Simulation summary

We ran r2SCAN+rVV10 on Pt3Ag5 (space group Cmmm) (remark: doubtful: it includes the strain energy of another functional's geometry) and found that its formation energy is 0.00 eV/atom.

When Ag3AsO4 (space group P-43n) (-3% biaxial strain in the (001) plane) is calculated with rSCAN, the theoretical band gap is 0.00 eV. In the lab, unstrained Ag3AsO4 (P-43n) shows a band gap of 1.6 eV (powder).

We ran HSE on BAlPSb (space group Pmm2) and found that its density of states within about 0.4 eV of the Fermi level is 0.212 states/eV per atom.

We ran rVV10 on Sn2H2Cl4 (space group P2_1/c) (at 1 GPa) and found that its volume is 22.8 Å³/atom.

We ran GGA-PBEsol on MgCu2I4 (space group I-42m) and found that its static dielectric constant is 6.5.

We ran GGA-PBEsol on Li7Al (space group P-1) and found that its elastic Debye temperature is 438.1 K.

We ran r²SCAN on Cu2HgSnSTe3 (space group Cm) (+1% uniaxial strain along [010]) and found that its volume is 28.0 Å³/atom.

We ran PBEsol+DMFT on Co4Al3Si (space group P4/mmm) and found that its largest lasting moment of a d shell in the paramagnet is 0.249 μB, its largest instantaneous moment of a d shell is 1.324 μB and its mass enhancement of the quasiparticles is 1.488.

When Sr2Ni2SnSi3 (space group Cm) (+1.5% uniaxial strain along [100]) is calculated with HISS, the volume is 19.6 Å³/atom.

We ran r2SCAN+D3(BJ) on TeAs2 (space group P-3m1) (-0.75% uniaxial strain along [1-100]) and found that its lattice constant a is 3.897 Å, its lattice constant c is 16.80 Å, its density is 6.225 g/cm³, its mean distance to the nearest neighbour is 2.703 Å, its shortest distance from As to its first shell of neighbours is 2.563 Å and its longest distance from As to its first shell of neighbours is 2.952 Å.

We ran HSE on Mn3N (space group P6_322) (+0.8% biaxial strain in the (10-10) plane) and found that its net magnetic moment is 2.50 μB/atom.

When Ag2MnSeO6 (space group R3) (spins up-up-down) is calculated with GGA-PBEsol, the net magnetic moment is 0.10 μB/atom.

We ran HSE on MgZnCo4S8 (space group F-43m) (-3% biaxial strain in the (111) plane) and found that its volume is 15.5 Å³/atom.

When CuPt-ordered In2AsSb (space group R3m) (at 4 GPa) is calculated with r²SCAN, the volume is 29.7 Å³/atom.

We ran GGA-PBEsol on GaB5N3P3 (space group Cm) and found that its density of states within about 0.4 eV of the Fermi level is 0.142 states/eV per atom.

We ran LDA on BaSrHg2P2 (space group P-3m1) and found that its elastic constant C33 is 69.26 GPa, its elastic constant C44 is 41.79 GPa, its Poisson's ratio (Hill average) is 0.289, its longitudinal speed of sound in a polycrystal is 3.709 km/s, its transverse speed of sound in a polycrystal is 2.020 km/s and its elastic Debye temperature is 230.2 K.

When C10H22MnN4O16P4 (space group P-1) (at 5 GPa) is calculated with r2SCAN+rVV10, the largest spin moment on one atom is 4.343 μB.

We ran r²SCAN on Ge2Sn2Se3Te (space group P4mm) and found that its theoretical smallest direct gap is 0.420 eV.

We ran HSE on BaCo6As2 (space group P4/mmm) and found that its density of states within about 0.2 eV of the Fermi level is 0.243 states/eV per atom, its spin polarisation near the Fermi level is -5.54 % and its largest spin moment on one atom is 2.027 μB.

We ran HSE on Cu2HgSiS2TeSe (space group P1) (-1.5% biaxial strain in the (001) plane) and found that its longest distance from Te to its first shell of neighbours is 2.731 Å and its strain normal to the (001) plane is 1.765 %.

We ran HSE03 on CaLaMn4Ge4 (space group P4/mmm) (remark: doubtful) and found that its volume is 20.5 Å³/atom.

When SnGeSi4C4 (space group Cm) (-3.6% biaxial strain in the (010) plane) is calculated with r²SCAN, the density of states within about 0.2 eV of the Fermi level is 0.048 states/eV per atom, the energy relative to the unstrained cell is 41.90 meV/atom and the mean in-plane stress, positive in tension is -15.21 GPa.

When SrC4O4 (space group I4_1/amd) is calculated with MACE-MPA-0 (machine-learned potential), the formation energy is -1.33 eV/atom.

When Bi3RuTi2O9 (space group C2/m) is calculated with r²SCAN, the density is 8.379 g/cm³, the mean distance to the nearest neighbour is 2.017 Å, the lattice constant a is 5.981 Å, the lattice constant b is 5.464 Å, the lattice constant c is 11.74 Å and the β of the conventional cell is 92.08 °.

When SiC2N4 (space group Pn-3m) (+3% biaxial strain in the (001) plane) is calculated with GGA-PBEsol, the volume is 21.0 Å³/atom.

We ran GGA-PBEsol on Rh8Fe (space group I4/mmm) and found that its volume is 13.3 Å³/atom.

We ran GGA-PBEsol on Rb2WBr2I4 (space group I4/mmm) (remark: doubtful: a missing or small moment may come from starting with too little spin, or none) and found that its density of states within about 0.2 eV of the Fermi level is 1.044 states/eV per atom.

We ran r²SCAN on In3AlSb4 (space group Amm2) and found that its energy relative to the I-42m order is 7.729 meV/atom.

When SnNb3Se6Te2 (space group P3m1) (at 4.5 GPa) is calculated with rev-vdW-DF2, the volume is 21.8 Å³/atom.

We ran r²SCAN on Co4CuAl3 (space group P4mm) and found that its formation energy is -0.21 eV/atom.

We ran PBEsol+SOC on B2 TiAl (space group Pm-3m) and found that its density of states within about 0.2 eV of the Fermi level is 1.166 states/eV per atom.

We ran PET-MAD-S 1.6 (machine-learned potential) on Ga5AlN3As3 (space group P3m1) (+2.4% biaxial strain in the (0001) plane) and found that its volume is 17.1 Å³/atom.